compound  symmetry  system  theory  remark  result  measured
TaCu3  P4/mmm, tetragonal  -  DFT-PBEsol  -  resistivity times mean free path, ρλ (in the basal plane) 6.489 10⁻¹⁶ Ω m²; resistivity times mean free path, ρλ (along c) 12.84 10⁻¹⁶ Ω m²  -
CuIn3Sb2Te2  P-4m2  -3% uniaxial strain along [100]  PET-OMAD-S (machine-learned potential)  -  lowest optical phonon at the zone centre (negative if imaginary) 35.49 cm⁻¹  -
Mg2Zn3Al  R-3m, rhombohedral  biaxial ε_∥ = -0.8%, (0001) plane  DFT-PBEsol  without LO-TO splitting  highest zone-center phonon frequency 346 cm-1  -
wurtzite InP  P6_3mc, hexagonal  [1-100] axis strained uniaxially by +1.5%  PBEsol+D3  -  calculated smallest direct gap 0.665 eV  InP (P63mc): band gap = 1.42 eV (nanostructure, 300 K, photoluminescence)
CdAgZn  P-6m2, hexagonal  -  DFT-HSE06  -  elastic Debye temperature 228.3 K  -
HfZr2Ti6CN2  Cm, monoclinic  -  r2SCAN+D3(BJ)-ATM+SOC  -  calculated band gap 0.0 eV  -
CoRuAu2  I-4m2, tetragonal  at the lattice parameters of RuRhAu2  DFT-r2SCAN  without LO-TO splitting  highest zone-center phonon frequency 176 cm-1  -
IrNiSi2  Pmn21  -  DFT-PBEsol  -  formation energy -0.7 eV/atom  -
LiLuZn  P-62m, hexagonal  -  HISS  -  calculated band gap 0.0 eV  -
V3Mo5  P4/mmm, tetragonal  -  MS-PBEl  doubtful: the average over energy may be far from the value at the Fermi level itself, and can even change the other way  density of states within about 0.2 eV of the Fermi level 0.552 states/eV per atom  -
Mg3CuGa3Ge2  P-62m, hexagonal  -  DFT-HSE06  -  calculated band gap 0.0 eV  -
Sn2GeSe6  R-3, rhombohedral  -  DFT (LDA)  -  volume 24 Å³/atom  -
AlCu  P6/mmm  -  AM05  -  density of states within about 0.2 eV of the Fermi level 0.306 states/eV per atom  -
RbPtO6I  P312  on the lattice of KPtO6I  mTASK  -  calculated band gap 3.0 eV  -
P2O  Pnma, orthorhombic  -  r2SCAN+D4  -  volume 15 Å³/atom  -
InAlBSb3  P3m1  -  DFT-PBEsol  -  bulk modulus 56 GPa  -